cuprite (Cu2O)
functional: r2SCAN+D3(BJ)
GH: 3.38 GPa
Hill-averaged Young's modulus: 10.06 GPa
single-crystal elastic constant C11: 137.7 GPa
single-crystal elastic constant C12: 125.7 GPa
single-crystal elastic constant C44: 2.26 GPa
observed: shear modulus = 10.35 GPa (cuprite), Young's modulus = 30.12 GPa, C11 = 121 GPa (cuprite, simple cubic, quoted earlier experiment), C12 = 108.6 GPa (cuprite, 293 K), C44 = 13.6 GPa (cuprite, 293 K)